Calculated properties

compound, symmetry, system, measured, theory, remark, result
CaTeSe2, P4mm, on the lattice of BaTeSe2, -, DFT (r2SCAN), "doubtful: the k-mesh, or the interpolation on it, may be too coarse", density of states within about 0.2 eV of the Fermi level 0.007 states/eV per atom
Ti2Zn3Rh3, R-3m, -, -, DFT (r2SCAN), -, volume 14 Å³ per atom
C22H10Cl4N2, P-1, at 2 GPa, "C22H10Cl4N2 (P-1) at ambient pressure: volume = 12.57 Å³/atom (174 K, diffraction)", rVV10, -, volume 11 Å³ per atom
TaIr intermetallic, Pm-3m, -, TaIr (Pmma): volume = 15.47 Å³/atom (diffraction), PET-OMat-S (machine-learned potential), -, volume 17 Å³ per atom
RbAlSe2O8, P-3m1, at 8 GPa, -, TASK, -, electron effective mass 0.59 electron masses
Ba3Mg2Cu2As4, P-3m1, -, -, hybrid DFT (HSE06), -, calculated smallest direct gap 1.253 eV; hole mass (harmonic mean over directions) 0.190 m_e
hafnium ruthenium carbide HfRu3C, Pm-3m, -1.6% biaxial strain in the (110) plane, -, LAK, -, density of states within about 0.2 eV of the Fermi level 0.253 states/eV per atom
barium manganese germanide BaMn2Ge2, I4/mmm, -2% biaxial strain in the (001) plane, -, DFT (PBEsol), -, "energy relative to the unstrained cell 4.783 meV/atom; mean in-plane stress, positive in tension -1.898 GPa"
RuPt3Al4 intermetallic, P4/mmm, -, -, DFT-LDA, -, formation energy -0.9 eV per atom
SrSbVO5, P-1, -2% biaxial strain in the (100) plane, -, DFT (PBEsol), doubtful, electron effective mass 2.54 electron masses
RbKNaBi intermetallic, P6_3mc, -, -, DFT (PBEsol), without LO-TO splitting, highest zone-center phonon 140 cm⁻¹
Nb3Au2 intermetallic, I4/mmm, -, volume = 17.34 Å³/atom (diffraction), DFT (r2SCAN), -, volume 18 Å³ per atom
La2NAs, P4/mmm, -, -, DFT (PBEsol), -, bulk modulus 88 GPa
triclinic CuWO4, P-1, +2.4% biaxial strain in the (001) plane, -, DFT (PBEsol), -, "density of states within about 0.4 eV of the Fermi level 0.393 states/eV per atom; energy relative to the unstrained cell 7.819 meV/atom; mean in-plane stress, positive in tension 4.799 GPa"
Ti2WAl2 intermetallic, C2/m, +1.2% biaxial strain in the (001) plane, -, rSCAN, -, density of states within about 0.2 eV of the Fermi level 0.695 states/eV per atom
Zr4V5 intermetallic, I4/mmm, spins ferromagnetic, -, DFT (PBEsol), -, lattice constant a 9.866 Å; lattice constant c 3.121 Å; density 6.773 g/cm³; mean distance to the nearest neighbour 2.647 Å
manganese chromium telluride MnCr3Te4, P-42m, -, -, DFT (r2SCAN), -, formation energy -0.2 eV per atom
SrCa2Cu9 intermetallic, R-3m, -, -, WC, "doubtful: the average over energy may be far from the value at the Fermi level itself, and can even change the other way", density of states within about 0.4 eV of the Fermi level 0.446 states/eV per atom
tin titanium sulfide Sn2TiS6, P-31m, -, -, DFT-LDA, -, bulk modulus 44 GPa
cubic BaZrO3, Pm-3m, -3% biaxial strain in the (110) plane, unstrained BaZrO3 (Pm-3m): density = 6.26 g/cm³ (pycnometry), DFT (r2SCAN), -, density 6.430 g/cm³; mean distance to the nearest neighbour 2.230 Å; shortest distance from Zr to its first shell of neighbours 2.039 Å; longest distance from Zr to its first shell of neighbours 2.094 Å; strain normal to the (110) plane 2.078 %
manganese mercury oxide Mn4HgO5, I4/m, no spin, -, DFT (r2SCAN), -, lattice constant a 6.832 Å; lattice constant c 4.129 Å; density 8.622 g/cm³; mean distance to the nearest neighbour 1.975 Å
zinc tin oxide ZnSn2O5, C2/c, -, -, MACE-MPA-0 (machine-learned potential), -, formation energy -1.6 eV per atom
Na2HI, P4/mmm, -, -, DFT-LDA, -, hole mass (harmonic mean over directions) 1.154 m_e; median energy of the optical transitions 5.841 eV; shear modulus (Hill average) 11.81 GPa; Young's modulus (Hill average) 29.70 GPa; elastic constant C11 38.52 GPa
VPd3 intermetallic, Fmmm, +2% biaxial strain in the (001) plane, -, DFT (PBEsol), -, longest distance from V to its first shell of neighbours 2.753 Å; strain normal to the (001) plane -2.263 %